DFT results

Compound & Symmetry & System & Theory & Atomic volume [A^3/atom] & experiment \\
\hline
orthorhombic ZnPb$_{4}$SSe$_{4}$ & Imm2 & - & PET-MAD-S 1.6 (machine-learned potential) & 27 & - \\
trigonal Te (tellurium) & P3$_{1}$21 & uniaxial strain ∥ [0001]: -1% & r²SCAN & 37 & unstrained Te (P3121): volume = 33.94 Å³/atom (diffraction) \\
cubic tantalum monocarbide & - & - & LAK & 11 & volume = 11.04 Å³/atom (diffraction) \\
tetragonal Ti$_{2}$Pd$_{2}$Cu$_{2}$InAl & P-4m2 & - & PET-OMat-S (machine-learned potential) & 15 & - \\